First-principles data

- spinel CoRh2S4: r²SCAN volume 16.9 Å³/atom
- orthorhombic La2SnO5 (lanthanum tin oxide) in Pnma: HSE volume 15.4 Å³/atom
- tetragonal CaZn2Ge2 (calcium zinc germanide) in I4/mmm: r²SCAN volume 19.2 Å³/atom [expt.: volume 19.23 Å³/atom (diffraction)]
- D0a NbNi3: r2SCAN+rVV10 volume 11.9 Å³/atom [expt.: volume 12.32 Å³/atom (diffraction)]
- Y4SnS2 in Cmcm: r²SCAN volume 25.1 Å³/atom
- monoclinic BiScSe3 (bismuth scandium selenide) in P2_1/m: r2SCANh volume 28.1 Å³/atom
- Ba2ZrF8 in Pnma: r²SCAN volume 14.7 Å³/atom
- Au32N in Pm-3m, no spin: r²SCAN volume 17.4 Å³/atom
- monoclinic CdZn2Te2Se in Cc: HSE06+D3 volume 27.4 Å³/atom
- BaSn2P2 in P42mc: r2SCAN+rVV10 volume 29.7 Å³/atom
- tetragonal Cd3BeS4 (cadmium beryllium sulfide) in I-42m: r2SCAN+rVV10 volume 21.8 Å³/atom
- lanthanum orthoferrite (LaFeO3): r²SCAN volume 12.1 Å³/atom [expt.: volume 12.10 Å³/atom (50 K, diffraction)]
- monoclinic Ca3GaN3 (calcium gallium nitride) in P2_1/c: r²SCAN volume 14.8 Å³/atom
- hexagonal intermetallic CoAl6Sn2 in P-62m: GGA-PBEsol volume 18.0 Å³/atom
- α-Zn2V2O7 in C2/c: r2SCAN+rVV10 volume 12.8 Å³/atom [expt.: Zn2V2O7 (C2/m): volume 12.71 Å³/atom (diffraction)]
- orthorhombic PtCd7Sb16 (platinum cadmium antimonide) in I222: r2SCAN+rVV10 volume 30.7 Å³/atom